With GAM, we obtain for Al2NP (space group P3m1) (+1.6% biaxial strain in the (11-20) plane) a computed VBM–CBM gap of 0.00 eV.
With DD-RSH-CAM, we obtain for rhombohedral Ca3SiO5 (space group R3m) a computed VBM–CBM gap of 6.73 eV.
With PBEsol+U, we obtain for Sr₂CuInO₃Se (space group P4/nmm) (on the lattice of Sr2CuInO3S) a computed VBM–CBM gap of 1.15 eV. When unstrained Sr2CuInO3Se (P4/nmm) is measured, the band gap is 1.88 eV (powder, diffuse reflectance).
With HSE06, we obtain for ZrCo₂P₂ (space group P3̄m1) (at 4.5 GPa) a computed VBM–CBM gap of 0.00 eV.